Calculated properties

Na$_2$Zn(PO$_4$)(OH) (P2$_1$/c) / r2SCAN / average volume per atom: 11.7 Å³ per atom [observed: volume 11.90 Å³/atom (298 K, diffraction)]
Sr$_3$Nb$_4$O$_{12}$ (Im$\bar{3}$) / r2SCAN+rVV10 / average volume per atom: 13.3 Å³ per atom
Zr$_7$Ta$_8$VC$_{16}$ (P$\bar{1}$) / r2SCAN / average volume per atom: 11.8 Å³ per atom
BiScO4 (P2/c) / PBEsol / average volume per atom: 12.6 Å³ per atom
La$_5$GeSe$_4$ (I4/m) / r2SCAN / average volume per atom: 29.1 Å³ per atom
P4O6 (P21/m) / HSE06+D3 / average volume per atom: 14.9 Å³ per atom [observed: volume 16.60 Å³/atom (diffraction)]
Bi12AlO20 (I23) / r2SCAN / average volume per atom: 15.6 Å³ per atom
Ca$_{12}$Fe$_8$Zr$_7$SnSi$_4$O$_{48}$ (P$\bar{1}$) / r2SCAN+U / average volume per atom: 12.6 Å³ per atom
Rb2PbO3 (Cmc21) / HSE06+D3 / average volume per atom: 19.5 Å³ per atom [observed: volume 20.34 Å³/atom (diffraction)]
Hf$_2$ZrP (Cmcm) / r2SCAN / average volume per atom: 19.4 Å³ per atom
Cu2CdSn3S8 (R-3m) / r2SCAN / average volume per atom: 21.9 Å³ per atom
CsCl-type LaIn (Pm-3m) / r2SCAN+rVV10 / average volume per atom: 30.4 Å³ per atom